Calculated properties

NaLuAs2O7 (C2), fixed NaScAs2O7 cell by r2SCAN+D3(BJ) => computed smallest direct gap 4.505 eV
Ca2Ag3Au (R-3m) by HSE06 => formation energy -0.3 eV/atom
Ca2Ir3As (R-3m) by optB88-vdW => density of states within about 0.2 eV of the Fermi level 0.521 states/eV per atom
BaZnO2 (P3121), under uniaxial strain of -2% in the [1-100] direction by PBEsol => computed band gap 2.4 eV
TiSb2 (I4/mmm) by HSE06 => density of states within about 0.2 eV of the Fermi level 0.490 states/eV per atom, mean Fermi velocity 6.398 10⁵ m/s
SiN2 (Pa-3), under uniaxial strain of +1% in the [111] direction by SevenNet-l3i5 (machine-learned potential) => volume 8 Å³/atom
Al3AsSb2 (I-4m2), under uniaxial strain of +3% in the [001] direction by r2SCAN+rVV10 => volume 27 Å³/atom
Y2AuPd (Fm-3m) by PBEsol => bulk modulus 98 GPa
ordered Mg0.2Zn0.8O (I4/m) by HSE06 => computed smallest direct gap 4.276 eV, hole mass (harmonic mean over directions) 0.894 m_e; vs expt.: Mg0.2Zn0.8O (alloy, Fm-3m): smallest direct gap = 4.73 eV (film, abstract says band gap)
Nb3Ir (Pm-3n) by PBEsol => lattice constant a 5.107 Å, density 11.74 g/cm³, mean distance to the nearest neighbour 2.629 Å, mean distance from Ir to its 12 nearest neighbours 2.855 Å; vs expt.: a = 5.139 Å (A15), density = 11.52 g/cm³
rhombohedral BaTiO3 (R3m), +2.4% biaxial strain in the (0001) plane by PBEsol+U (remark: doubtful) => energy relative to the unstrained cell 15.58 meV/atom, mean in-plane stress, positive in tension 8.284 GPa
HgCu3S3Te (R3m) by r2SCAN => formation energy -0.2 eV/atom
Pt3TeS3Se2 (P3m1) by optB88-vdW => volume 21 Å³/atom
Rh2Co3Ni (C2/m) by PBEsol => lowest optical phonon at the zone centre (negative if imaginary) 132.0 cm⁻¹
Hg3Be3Se4Te2 (P3m1) by PET-MAD-S 1.6 (machine-learned potential) => elastic constant C44 23.16 GPa, Poisson's ratio (Hill average) 0.314, longitudinal speed of sound in a polycrystal 3.460 km/s, transverse speed of sound in a polycrystal 1.801 km/s, elastic Debye temperature 205.6 K
Lu4SnC2Sb (P-6m2) by BEEF-vdW => density of states within about 0.2 eV of the Fermi level 0.324 states/eV per atom